Calculated properties

According to PBEsol, CuLiS (space group #216) (at p = 12 GPa) has a unit-cell edge length a of 5.270 Å, a D_calc of 4.653 g/cc, a ⟨d_NN⟩ of 2.282 Å, a shortest bond length from Cu to its first coordination sphere of 2.282 Å, a longest Cu bond length in the first coordination shell of 2.282 Å and a relative volume change of -11.20 %.

At the PBEsol level, V2Ti3N5 (space group #166) (at p = 15 GPa) shows a unit-cell edge length a of 2.898 Å, a c lattice constant of 35.35 Å, a D_calc of 6.112 g/cc and a ⟨d_NN⟩ of 2.040 Å.

According to PBE, Pt2CsSe3 (space group #166) (+1% (0001) biaxial strain) has a unit-cell edge length a of 7.624 Å, a c lattice constant of 21.62 Å, a D_calc of 6.956 g/cc, a ⟨d_NN⟩ of 2.680 Å, a shortest bond length from Pt to its first coordination sphere of 2.479 Å and a longest Pt bond length in the first coordination shell of 2.562 Å.

According to PBEsol, VTaO5 (space group #11) (+1.2% (001) biaxial strain) has a unit-cell edge length a of 3.959 Å, a b of 3.768 Å, a c lattice constant of 12.26 Å, a D_calc of 5.662 g/cc, a ⟨d_NN⟩ of 1.794 Å and a shortest bond length from V to its first coordination sphere of 1.587 Å.

According to r2SCAN, TiMo3N4 (space group P-6m2) (+3% biaxial strain in the (11-20) plane) has a unit-cell edge length a of 2.901 Å, a c lattice constant of 11.67 Å, a D_calc of 7.834 g/cc, a ⟨d_NN⟩ of 2.157 Å, a shortest bond length from N to its first coordination sphere of 2.130 Å and a longest N bond length in the first coordination shell of 2.322 Å.

According to PBEsol, PbZnSe2 (space group R-3m) has a unit-cell edge length a of 3.986 Å, a c lattice constant of 20.02 Å, a D_calc of 7.786 g/cc and a ⟨d_NN⟩ of 2.767 Å.

According to PBEsol, InBAlN3 (space group #4) (uniaxial strain ε = -3.6% along [010]) has a unit-cell edge length a of 5.370 Å, a b of 4.663 Å, a c lattice constant of 5.369 Å, a D_calc of 5.542 g/cc, a ⟨d_NN⟩ of 1.728 Å and a shortest bond length from B to its first coordination sphere of 1.575 Å.

At the PBE level, Tb3Mn3Sn8 (space group Immm) shows a unit-cell edge length a of 4.443 Å, a b of 11.49 Å and a c lattice constant of 13.17 Å.

At the PBE level, V2STe2 (space group #156) (-1.2% (0001) biaxial strain) shows a unit-cell edge length a of 3.772 Å, a c lattice constant of 8.881 Å, a D_calc of 5.906 g/cc, a ⟨d_NN⟩ of 2.504 Å, a shortest bond length from V to its first coordination sphere of 2.178 Å and a longest V bond length in the first coordination shell of 2.721 Å.

At the PBE level, diiron trioxide (Fe2O3) (space group #167) shows a unit-cell edge length a of 4.784 Å, a c lattice constant of 13.32 Å, a D_calc of 6.024 g/cc, a ⟨d_NN⟩ of 1.898 Å, a shortest bond length from Fe to its first coordination sphere of 1.898 Å and a longest Fe bond length in the first coordination shell of 1.967 Å. As measured, it has a = 5.036, c = 13.751 Å (corundum-type alpha, hexagonal setting, powder XRD) and a density of 5.2 g/cm³ (hematite, 298 K).

At the PBEsol level, BiFeSrPbO6 (space group #216) (remark: not the ground state) shows a unit-cell edge length a of 8.128 Å, a D_calc of 8.111 g/cc, a ⟨d_NN⟩ of 2.099 Å, a shortest bond length from Sr to its first coordination sphere of 2.879 Å and a longest Sr bond length in the first coordination shell of 2.879 Å.

According to r2SCAN, WGeSi (space group #12) (-1.2% (010) biaxial strain) has a unit-cell edge length a of 12.51 Å, a b of 3.291 Å, a c lattice constant of 8.529 Å, a D_calc of 11.25 g/cc, a ⟨d_NN⟩ of 2.590 Å and a shortest bond length from Ge to its first coordination sphere of 2.592 Å.